{"compound": "CdZn2Se3", "space_group": "P3m1", "method": "HSE06@PBE", "calculated band gap [eV]": 1.74}
{"compound": "ordered Ga0.5Sc0.5N", "space_group": "P-4m2, No. 115", "system": "in the GaAlN2 lattice", "method": "PBE", "mean distance to the nearest neighbour [Å]": 1.915, "mean distance from the Sc site to its 4 nearest neighbours [Å]": 1.987}
{"compound": "Sn3Ag5Co4", "space_group": "P3m1, No. 156", "method": "PBE", "density of states within about 0.4 eV of the Fermi level [states/eV per atom]": 0.765, "spin polarisation near the Fermi level [%]": -50.70, "largest spin moment on one atom [μB]": 1.746}
{"compound": "2H-lead iodide", "system": "-3.6% biaxial strain parallel to (0001)", "method": "LDA", "hole mass (harmonic mean over directions) [m_e]": 0.593}
{"compound": "NbInS2Se2", "space_group": "Pm, No. 6", "system": "uniaxially strained by +1.5% along [001]", "method": "rev-vdW-DF2", "calculated band gap [eV]": 0.00}
{"compound": "Sr2NbTiO6", "space_group": "P4/mmm", "method": "PBEsol", "volume [Å³/atom]": 12.6}
{"compound": "In3P2As", "space_group": "Imm2, No. 44", "method": "r²SCAN+D3(BJ)", "mean electron mass [m_e]": 0.05}
{"compound": "PbBaH6", "space_group": "R-3m, No. 166", "method": "PBEsol", "energy of formation [eV/atom]": 0.14}
{"compound": "SnSrS3", "space_group": "Pnma, No. 62", "system": "uniaxially strained by +4.5% along [100]", "method": "PBEsol", "hole mass (harmonic mean over directions) [m_e]": 0.824, "energy relative to the unstrained cell [meV/atom]": 5.420, "uniaxial stress, positive in tension [GPa]": 1.694}
{"compound": "Re6IrPd", "space_group": "P-6m2", "method": "SevenNet-l3i5 (machine-learned potential)", "energy of formation [eV/atom]": -0.15}
{"compound": "Cr3Mo", "space_group": "Cmmm, No. 65", "system": "under uniaxial strain of +3% in the [010] direction, other dimensions fixed", "method": "SevenNet-l3i5 (machine-learned potential)", "energy relative to the unstrained cell [meV/atom]": 11.12, "uniaxial stress, positive in tension [GPa]": 9.053}
{"compound": "CoWGe2Si2", "space_group": "P4/mmm, No. 123", "system": "in the WMoGe2Si2 lattice", "method": "PBE", "density of states within about 0.2 eV of the Fermi level [states/eV per atom]": 0.378}
{"compound": "AsSbSeTe2", "system": "sheet", "method": "rSCAN", "ionization energy [eV]": 4.78}
{"compound": "CoCdTe2", "space_group": "P-4m2, No. 115", "method": "MACE-MPA-0 (machine-learned potential)", "volume [Å³/atom]": 30.4}
{"compound": "ordered Ge0.75Si0.25", "space_group": "Cm, No. 8", "system": "+3% biaxial strain parallel to (001)", "method": "PBEsol", "longest distance from Ge to its first shell of neighbours [Å]": 2.524, "strain normal to the (001) plane [%]": -1.845}
{"compound": "scandium iodide", "space_group": "P-31m, No. 162", "method": "PBE+D3(BJ)", "elastic constant C33 [GPa]": 22.18, "elastic constant C44 [GPa]": 5.28, "Poisson's ratio (Hill average)": 0.226}
{"compound": "HfZr2TiN4", "space_group": "Pmm2", "system": "+2% biaxial strain in the (001) plane, other dimensions held", "method": "PBEsol", "remark": "doubtful: the k-mesh, or the interpolation on it, may be too coarse", "density of states within about 0.2 eV of the Fermi level [states/eV per atom]": 0.304}
{"compound": "SnPbBa2O6", "space_group": "Fm-3m, No. 225", "method": "PBEsol", "bulk modulus [GPa]": 130}
{"compound": "AlIn2SbAs2", "space_group": "I-4m2, No. 119", "system": "-3% biaxial strain parallel to (001)", "method": "PBE", "calculated band gap [eV]": 0.00}
{"compound": "ordered W0.5Mo0.5O3", "space_group": "P4mm, No. 99", "method": "HSE06@PBE", "calculated band gap [eV]": 1.81}
{"compound": "titanium dioxide", "space_group": "P42/mnm, No. 136", "system": "in the SnO2 lattice", "method": "GW (G0W0 from PBE)", "calculated band gap [eV]": 2.47, "experiment": "unstrained TiO2 (I41/amd): band gap = 3.4 eV"}
{"compound": "Ir3Co7", "space_group": "P3m1", "system": "+1% biaxial strain in the (0001) plane", "method": "PBEsol", "volume [Å³/atom]": 12.0}
{"compound": "ordered Hf0.5Ti0.5O2", "space_group": "R-3m, No. 166", "method": "HSE03", "calculated smallest direct gap [eV]": 3.055}
{"compound": "GaNiPdCu", "space_group": "F-43m, No. 216", "method": "SevenNet-l3i5 (machine-learned potential)", "elastic constant C11 [GPa]": 165.9, "elastic constant C12 [GPa]": 169.1, "elastic constant C44 [GPa]": 65.92}